First-principles data

With r²SCAN, we obtain for In2GeS4 (I-4m2, tetragonal) (at 8 GPa) a mean atomic volume of 19.5 Å^3/atom.

With MACE-MPA-0+D3(BJ) (machine-learned potential), we obtain for C13H9NSe (P212121) (at 1 GPa) (remark: doubtful: it relaxed to a cell whose proportions differ from the given one's by over 8%) a mean atomic volume of 10.4 Å^3/atom. Experiment gives C13H9NSe (P212121) at ambient pressure a volume of 10.91 Å³/atom (163 K, diffraction).

With GGA-PBEsol, we obtain for Au4Ag2Cd3 (C2/m, monoclinic) a mean atomic volume of 18.0 Å^3/atom.

With GGA-PBEsol, we obtain for BaCaCuZn4Ge3 (P-4m2, tetragonal) (+1.5% biaxial strain in the (001) plane) a mean atomic volume of 19.5 Å^3/atom.